{"formula": "CsTl3Br4", "sg": "Cmmm, No. 65", "xc": "r2SCAN+rVV10", "cell volume per atom [Å3/atom]": 38.6}
{"formula": "MnAu3", "sg": "I4/mmm", "xc": "r²SCAN", "cell volume per atom [Å3/atom]": 17.0}
{"formula": "LaYCl6", "sg": "R-3, No. 148", "xc": "r2SCAN+rVV10", "cell volume per atom [Å3/atom]": 29.3}
{"formula": "Sr2AgAs2", "sg": "C2/m, No. 12", "xc": "r2SCAN+rVV10", "cell volume per atom [Å3/atom]": 26.4}
{"formula": "Sc3Pt2", "sg": "R-3, No. 148", "xc": "r²SCAN", "cell volume per atom [Å3/atom]": 20.2}
{"formula": "Cs2K3OsO6", "sg": "C2/m, No. 12", "xc": "r²SCAN", "cell volume per atom [Å3/atom]": 19.4}
{"formula": "BaCaMg2Pd", "sg": "P4/mmm, No. 123", "xc": "r²SCAN", "cell volume per atom [Å3/atom]": 30.8}
{"formula": "Cs2KAg2F7", "sg": "I4/mmm, No. 139", "xc": "r²SCAN", "cell volume per atom [Å3/atom]": 18.5}
{"formula": "Ba3BiSc2O9", "sg": "P-3m1, No. 164", "xc": "r²SCAN", "cell volume per atom [Å3/atom]": 14.7}
{"formula": "WCo3Al2", "sg": "P4/mmm", "xc": "r²SCAN", "cell volume per atom [Å3/atom]": 12.0}
{"formula": "Ba2LaRuO6", "sg": "R-3, No. 148", "xc": "r²SCAN", "cell volume per atom [Å3/atom]": 15.7, "observed": "Ba2LaRuO6 (P-1): volume = 15.59 Å³/atom (diffraction)"}
{"formula": "Sr6Sn2NF", "sg": "Fm-3m, No. 225", "xc": "r2SCAN+rVV10", "cell volume per atom [Å3/atom]": 28.0}
{"formula": "CaMg2Sn2", "sg": "I4/mmm, No. 139", "xc": "r²SCAN", "cell volume per atom [Å3/atom]": 26.9}
{"formula": "HfZrTiNi2Pd2As4", "sg": "Pm", "xc": "r²SCAN", "cell volume per atom [Å3/atom]": 16.7}
{"formula": "Au8Sn2Ge", "sg": "C2/m, No. 12", "xc": "r²SCAN", "cell volume per atom [Å3/atom]": 20.6}
{"formula": "Tl3ScSb2S6", "sg": "C2/m, No. 12", "xc": "r2SCAN+rVV10", "cell volume per atom [Å3/atom]": 24.6}
{"formula": "K3AcNp2Se6", "sg": "C2/m, No. 12", "xc": "r2SCAN+rVV10", "cell volume per atom [Å3/atom]": 31.6}
{"formula": "Mn5CuAl6", "sg": "Cmmm, No. 65", "xc": "r²SCAN", "cell volume per atom [Å3/atom]": 13.8}
{"formula": "Fe3RuRh12", "sg": "P4/mmm", "xc": "r²SCAN", "cell volume per atom [Å3/atom]": 13.5}
{"formula": "NaAg2AlF8", "sg": "C2/m, No. 12", "xc": "r²SCAN", "cell volume per atom [Å3/atom]": 13.3}
{"formula": "AgSn2Sb2", "sg": "C2/m, No. 12", "xc": "r2SCAN+rVV10", "cell volume per atom [Å3/atom]": 27.7}
{"formula": "Cs2NdSmSe4", "sg": "P2/m, No. 10", "xc": "r2SCAN+rVV10", "cell volume per atom [Å3/atom]": 33.7}
{"formula": "La3IrSe2", "sg": "Fddd", "xc": "r2SCAN+rVV10", "cell volume per atom [Å3/atom]": 28.1}
{"formula": "CrFe2B4", "sg": "Immm", "xc": "r²SCAN", "cell volume per atom [Å3/atom]": 7.9}